In experiments on unstrained TiO2 (anatase, I41/amd), the smallest direct gap is 3.5 eV. rev-vdW-DF2 gives anatase TiO2 (I41/amd, tetragonal) ((001) biaxial strain, ε = +1%) a calculated minimum direct band gap of 2.393 eV.

evGW0@r²SCAN predicts that La2GeBr2 (P-3m1) has a calculated electronic band gap of 0.69 eV.

r2SCAN predicts that tetragonal RuCu3Al4 (P4/mmm, tetragonal) has an elastic tensor component C33 of 190.3 GPa, an elastic tensor component C44 of 114.2 GPa, a Poisson's ratio (Hill) of 0.322, a polycrystalline longitudinal sound velocity of 6.118 km s⁻¹, a transverse sound velocity v_t of the polycrystalline aggregate of 3.134 km s⁻¹ and a Θ_D (elastic) of 444.8 K.

MS0 gives MoTlOF2 (P4/mmm) (remark: doubtful) a maximum site-projected spin moment of 0.913 μ_B.

HSE06 gives SrCo2O3 (Cmmm) (+3.38% shear strain between [001] and [010]) (remark: doubtful) a calculated electronic band gap of 1.93 eV.

AM05 gives CsS3Cl (R3m) (remark: doubtful) a hole effective mass m_h* harmonically averaged over directions of 7.180 m₀.

rVV10 predicts that triclinic C7H9NO2S (P1, triclinic) (at p = 1 GPa) (remark: doubtful: the cell isn't fully relaxed) has a hole effective mass m_h* harmonically averaged over directions of 2.775 m₀.

r2SCAN predicts that tetragonal SmRuGe (P4/nmm, tetragonal) has an electronic density of states near the Fermi level (within about 0.2 eV) of 1.243 states/eV per atom, a spin polarisation near the Fermi level of 78.62 % and a maximum site-projected spin moment of 5.390 μ_B.

WC predicts that layered perovskite Rb2NiF4 (FM configuration) has a V/N of 16.2 A^3/atom.

GAM gives PtCo2Ge2 (P4/mbm) a heat of formation of -0.27 eV/atom.

r2SCAN gives MnFe3S4 (P-42m) (on the lattice of MnFe3Se4) a magnetic moment of 0.11 μB per atom.

r2SCAN predicts that tetragonal RhPt8 (I4/mmm, tetragonal) (under uniaxial strain of -1.5% in the [001] direction) has a V/N of 15.1 A^3/atom.

HSE06 gives W5Co2Ni5 (C2/m) a calculated electronic band gap of 0.00 eV.

Experiment gives CdTe (F-43m) a volume of 34.01 Å³/atom (diffraction). LAK gives B1 CdTe a V/N of 30.3 A^3/atom.

PET-MAD-S 1.6 (machine-learned potential) predicts that monoclinic Si2GeC3 (Cm, monoclinic) has a V/N of 10.9 A^3/atom.

PBEsol predicts that tetragonal Mo2CoPt2CuAl2 (P-4m2, tetragonal) has a calculated electronic band gap of 0.00 eV.